Compound & Space group & System & Method & V/N [Å3/atom] & experiment \\
\hline
monoclinic promethia & - & - & r2SCAN & 15 & - \\
LiBeAl3Si33C36 & Cm & - & r²SCANh & 10 & - \\
CsPt2Si2 & Fmmm & - & r2SCAN & 26 & - \\
BAsO3 & P213 & - & r2SCAN & 22 & - \\
Hf8Zr8Hg8C12O & P3m1 & no spin & r2SCAN & 16 & - \\
Pb7EuTh8Cl48 & P-3 & - & r²SCAN+rVV10 & 31 & - \\
Li2Pd2Be & Immm & - & r2SCAN & 14 & - \\
Cs2WO3 & Immm & - & r²SCAN+rVV10 & 22 & - \\
ZnBeTe2 & Pna21 & - & HSE06+D3 & 24 & - \\
CsRbBa3IrTa3O13 & Amm2 & - & r²SCAN+rVV10 & 15 & - \\
SrCu16Be7SnSi7Te32 & P-42m & - & HSEsol & 25 & - \\
K3InSb2 & P21/c & - & r²SCAN+rVV10 & 35 & - \\
V2W4O17 & P-1 & - & r2SCAN & 16 & - \\
Mo3Te4 & R-3 & - & r2SCAN & 26 & volume 24.94 Å³/atom (293 K, diffraction) \\
Na6LiScAl2Sn2O12 & C2/m & - & r2SCAN & 11 & - \\
K2MgNiSi2O7 & P312 & - & r²SCAN+U & 11 & - \\
Ho3Cu3AlSi2 & Pnma & - & r2SCAN & 18 & - \\
K4IrAgSn9 & Fmm2 & - & r²SCAN+rVV10 & 35 & - \\
Ba3CaAl8 & Pmma & - & r2SCAN & 26 & - \\
Ni3GeV4O16 & P2/m & - & r²SCAN+U & 11 & - \\
KHg2GaS4 & I222 & - & r²SCAN+rVV10 & 25 & - \\
Tl2SrO4 & Pnma & - & r2SCAN & 15 & volume 14.30 Å³/atom (diffraction) \\
TiV2Tc2Co & P-3m1 & - & r2SCAN & 13 & - \\
Tl8HfMo6O24 & C2/m & - & r2SCAN & 18 & - \\